According to HSE06@PBE, a 2D sheet of ZnPbCl6 has an ionization potential of 9.0 eV.

At the DFT (PBE) level, a neutral S-on-Mo antisite in a sheet of MoS2 (under -2.4% of biaxial strain in its plane, 36-atom cell) shows an ionization potential of 5.4 eV.

At the DFT (PBEsol) level, the (100) surface of KLaTiO4 (space group P4/nmm) (3.8 Å film) shows an ionization potential of 5.4 eV.

According to DFT (PBE), a (11-20)-oriented surface of rhombohedral ordered PbS0.5Se0.5 (space group R-3m) (film thickness 4.3 Å) has an ionization potential of 4.8 eV.

At the DFT (r2SCAN) level, a (10-10)-oriented surface of trigonal Hg3Zn2CdS3Se3 (space group P31m) (film thickness 6.2 Å) shows an ionization potential of 6.2 eV.

At the r2SCAN+D4 level, the (10-11) surface of Al2S3 (space group R-3c) (5.0 Å film) shows an ionization potential of 6.5 eV.

According to PBE+D3(BJ), a 2D sheet of trigonal WSSe (space group P-3m1) (2L) has an ionization potential of 5.6 eV.

According to r2SCAN+D4, a (10-10)-oriented surface of wurtzite CdTe (space group P63mc) (film thickness 4.0 Å) has an ionization potential of 5.5 eV. In the lab, CdTe (F-43m) shows an ionisation energy of 5.9 eV (photoemission threshold).

At the DFT (PBEsol) level, the (11-20) surface of ScAl3N4 (space group P3m1) (8.0 Å film) shows an ionization potential of 5.0 eV.

According to vdW-DF-cx, the (11-20) surface of MgCdZn2S4 (space group R3m) (5.9 Å film) has an ionization potential of 5.9 eV.

According to PBE0@PBE, a 2D sheet of Hf3ZrSeS7 has an ionization potential of 7.1 eV.

According to PBEsol+D3(BJ), a 2D sheet of monoclinic ordered In0.25Ga0.75Se (space group P21/m) (thickness 1 layer) (remark: doubtful) has an ionization potential of 5.6 eV.

According to hybrid DFT (HSE06), a (110)-oriented surface of AlSb (film thickness 17.6 Å) has an ionization potential of 5.3 eV. When it is measured, the ionisation energy is 5.15 eV (single crystal, (110) face, photoelectric threshold).

According to DFT (LDA), a (11-20)-oriented surface of trigonal HgZnSeTe (space group P3m1) (film thickness 6.4 Å) has an ionization potential of 5.5 eV.

At the revPBE level, the (11-20) surface of Si2GeSn (space group R3m) (6.1 Å film, hydrogen-capped) shows an ionization potential of 4.7 eV.

According to WC, a (010) film of LaBO3 (about 8 Å thick, with Se for the outermost O) has an ionization potential of 5.0 eV.

According to revPBE, a (010)-oriented surface of orthorhombic Ga3P2As (space group Imm2) (film thickness 11.8 Å) has an ionization potential of 5.0 eV.

According to HSE06@PBE, a (110)-oriented surface of InP (film thickness 12.6 Å) has an ionization potential of 5.6 eV. Experiment gives the (110) surface of InP (F-43m) an ionisation energy of 5.85 eV ((110) face, photoemission).

At the PBE+D3(BJ) level, a 2D sheet of 1T-SnSSe (2L) (remark: doubtful) shows an ionization potential of 5.9 eV.

According to HSE06+D3(BJ), a 2D sheet of rhombohedral Sb2Se3 (2L) (remark: doubtful: the step to a band edge, which was taken from another method's bands, may not hold here) has an ionization potential of 5.3 eV. As measured, Sb2Se3 (orthorhombic, Pbnm setting, Pnma) has an ionisation energy of 5.13 eV ((100) face, XPS valence band edge and secondary electron cut-off).

According to DFT (PBEsol), a (110)-oriented surface of tetragonal ordered Sc0.5Al0.5N (space group P4/mmm) (film thickness 6.5 Å) has an ionization potential of 3.7 eV.

At the DFT (PBE) level, a (100)-oriented surface of tetragonal LaSH (space group P4/nmm) (film thickness 4.1 Å) shows an ionization potential of 5.3 eV.

According to DFT (PBEsol), the (11-20) surface of AgGaO2 (space group P3m1) (7.8 Å film) has an ionization potential of 6.1 eV.

According to DFT (r2SCAN), a (11-20)-oriented surface of rhombohedral WSiC2 (space group R3m) (film thickness 6.2 Å) has an ionization potential of 4.8 eV.

At the DFT (r2SCAN) level, a (010)-oriented surface of monoclinic Y2Hf2O7 (space group C2/m) (film thickness 14.1 Å) shows an ionization potential of 5.8 eV.

According to DFT (PBEsol), a (010)-oriented surface of orthorhombic TiO2 (space group Pnma) (film thickness 3.8 Å) has an ionization potential of 7.8 eV. As measured, TiO2 (anatase, I41/amd) has an ionisation energy of 7.3 eV (valence band maximum relative to vacuum).

According to DFT (PBE), a (100)-oriented surface of polar orthorhombic ZrO2 (film thickness 8.0 Å) (remark: doubtful: the cells may differ in a second way, such as a distortion that only some of them made, so their differences needn't come from the stated change) has an ionization potential of 7.1 eV.

According to HSE06@PBE, the (100) surface of Ga2AlPAs2 (space group I-4m2) (7.9 Å film) has an ionization potential of 5.6 eV.

At the DFT (PBE) level, a (100)-oriented surface of orthorhombic InAl2PAs2 (space group Imm2) (film thickness 4.1 Å) shows an ionization potential of 5.5 eV.

According to r2SCAN+rVV10, a 2D sheet of trigonal HfSn3Se8 (space group P-3m1) (3L) has an ionization potential of 6.3 eV.

According to DFT (PBE), a (110)-oriented surface of tetragonal CrTaO4 (space group I41md) (film thickness 4.7 Å) has an ionization potential of 6.1 eV.

According to DFT (r2SCAN), a (010)-oriented surface of monoclinic ordered Ga0.4Al0.6P (space group Cm) (film thickness 5.8 Å) has an ionization potential of 5.8 eV.